According to DFT-HSE06, CaBi2Te4 in R-3m has a calculated smallest direct gap of 1.08 eV.

At the DFT-HSE06 level, rhombohedral germanium(II) telluride shows a calculated smallest direct gap of 0.96 eV and a calculated band gap with SOC of 0.63 eV. As measured, GeTe (R3m) has an optical gap of 0.8 eV (crystalline, approximate absorption edge, probably Burstein-shifted above the true gap).

According to r2SCAN+U, garnet-type Mn3Fe2Ge3O12 has a calculated smallest direct gap of 2.33 eV.

According to DFT-r2SCAN, LiTi2O4 in C2/m, monoclinic has a calculated smallest direct gap of 0.28 eV.

According to DFT-r2SCAN, Li2W2O7 in P-1 has a calculated smallest direct gap of 4.12 eV. When it is measured, the optical gap is 4.03 eV (powder, absorption onset in UV-Vis diffuse reflectance).

According to DFT-HSE06, diarsenic pentasulfide in Fdd2, orthorhombic has a calculated smallest direct gap of 2.48 eV.

According to DFT-HSE06, Cu2MgSnTe4 in I-42m has a calculated smallest direct gap of 0.99 eV, a theoretical density of 5.36 g/cc and a ΔE vs. competing phases of 1 meV per atom.

According to DFT-r2SCAN, wurtz-stannite Cu2MnSiS4 has a calculated smallest direct gap of 1.69 eV.

At the HSE06+D3 level, molybdenum(IV) telluride in P63/mmc, hexagonal shows a calculated smallest direct gap of 1.34 eV, a theoretical density of 8.48 g/cc and a ΔE vs. competing phases of -120 meV per atom. In the lab, it shows a smallest direct gap of 1.03 eV (room-temperature photoluminescence) and a density of 7.7 g/cm³ (hexagonal, 298 K).

According to DFT-HSE06, HgIn2Se3 in C2/m, monoclinic has a calculated smallest direct gap of 1.95 eV.

According to DFT-HSE06, double perovskite barium magnesium tungstate has a calculated smallest direct gap of 4.39 eV and a calculated band gap with SOC of 4.32 eV.

According to DFT-HSE06, MgHg2Te3 in Imm2, orthorhombic has a calculated smallest direct gap of 1.00 eV and a calculated band gap with SOC of 0.72 eV.

According to DFT-HSE06, Cu2MgSiTe4 in I-42m, tetragonal has a calculated smallest direct gap of 1.62 eV.

At the DFT-HSE06 level, SrCd3O4 in Cmmm shows a calculated smallest direct gap of 1.43 eV.

At the DFT-HSE06 level, Hg2ZnSe3 in Cc shows a calculated smallest direct gap of 0.53 eV, a calculated band gap with SOC of 0.41 eV, a theoretical density of 7.17 g/cc and a ΔE vs. competing phases of 9 meV per atom.

According to DFT-HSE06, Ag6MgS4 in P42/nmc, tetragonal has a calculated smallest direct gap of 1.41 eV and a calculated band gap with SOC of 1.39 eV.

According to DFT-HSE06, Ba3Sc4O9 in R-3m has a calculated smallest direct gap of 5.24 eV.

At the DFT-HSE06 level, Cu2HgSnSeS3 in Cm, monoclinic shows a calculated smallest direct gap of 0.71 eV, a theoretical density of 5.76 g/cc and a ΔE vs. competing phases of 6 meV per atom.

At the DFT-HSE06 level, powellite (calcium molybdenum oxide) shows a calculated smallest direct gap of 5.07 eV, a calculated band gap with SOC of 5.06 eV, a theoretical density of 4.22 g/cc and a ΔE vs. competing phases of -148 meV per atom. Experimentally, CaMoO4 (I41/a) has a band gap of 4.76 eV (single crystal, optical absorption edge), a band gap of 3.79 eV (tetragonal scheelite, powder, UV-vis diffuse reflectance) and a density of 4.23 g/cm³ (powellite).

At the DFT-HSE06 level, Cu2GaAlTe4 in I-4 shows a calculated smallest direct gap of 1.66 eV. Measurements on Cu2GaAlTe4 (alloy, I-42d) find a band gap of 1.42 eV (nanostructure).

According to HSEsol, chalcopyrite silver aluminum ditelluride has a calculated smallest direct gap of 2.09 eV, a calculated band gap with SOC of 1.88 eV, a theoretical density of 5.43 g/cc and a ΔE vs. competing phases of -61 meV per atom. As measured, it has a band gap of 2.35 eV and a band gap of 2.27 eV (chalcopyrite, direct).

According to DFT-HSE06, dirubidium selenate in Pnma, orthorhombic has a calculated smallest direct gap of 5.97 eV and a calculated band gap with SOC of 5.97 eV.

According to DFT-HSE06, Cu2ZnSiTe2S2 in Fmm2, orthorhombic has a calculated smallest direct gap of 0.96 eV.

At the DFT-HSE06 level, CaGd2Te4 in P2/m, monoclinic shows a calculated smallest direct gap of 1.29 eV.